Computed values

formula  space group  case  theory  remark  highest Γ-point phonon frequency [cm⁻¹]  measured
tetragonal HfTaCu  P4/nmm  -  HSE06  without LO-TO splitting  174  -
tetragonal LaIrGe3  I4mm  -  r²SCAN  without LO-TO splitting  252  -
Be4CdTe5  I-4m2  +1.6% uniaxial strain along [001]  PBEsol  without LO-TO splitting  515  -
orthorhombic CdZn7Se2Te6  Pmm2  +1.6% equibiaxial strain in (010)  r²SCAN  without LO-TO splitting  202  -
rhombohedral BaSbH  R3m  -  PBEsol  without LO-TO splitting  1627  -
Ba2CuO2F  R-3m  -  HSE06  without LO-TO splitting  635  -
hexagonal Ti3Co2Ir3  P-62m  -  r²SCAN  without LO-TO splitting  286  -
PdF4  Fdd2  +1.6% biaxial strain in the (001) plane  r²SCAN  without LO-TO splitting  667  -
AgAlO2  P63/mmc  +2.25% shear strain between [11-20] and [0001]  PBEsol  without LO-TO splitting  782  unstrained AgAlO2 (3-layer polytype, R-3m): highest zone-centre phonon 711 cm⁻¹ (powder, Raman)
trigonal CsRb2At3  P-3m1  +0.5% equibiaxial strain in (0001)  r²SCAN  without LO-TO splitting  80  -
rocksalt indium phosphide  Fm-3m  +1% equibiaxial strain in (110)  vdW-DF-C09  without LO-TO splitting  172  unstrained InP (zincblende, F-43m): highest zone-centre phonon 308.2 cm⁻¹ (4.2 K, quoted from earlier work)
rhombohedral In3Al2P4Sb  R3m  +3% equibiaxial strain in (0001)  PBEsol  without LO-TO splitting  420  -
tetragonal Mn2FePb  P4/mmm  -  PBEsol  without LO-TO splitting  258  -
tetragonal Zn3PtGa4  P4/mmm  -  PET-OMat-S (machine-learned potential)  without LO-TO splitting  164  -
tetragonal TiIn  P4/mmm  -  r²SCAN  without LO-TO splitting  236  -
Al4AsS3  I4/mmm  +1.2% uniaxial strain along [001]  HSEsol  without LO-TO splitting  302  -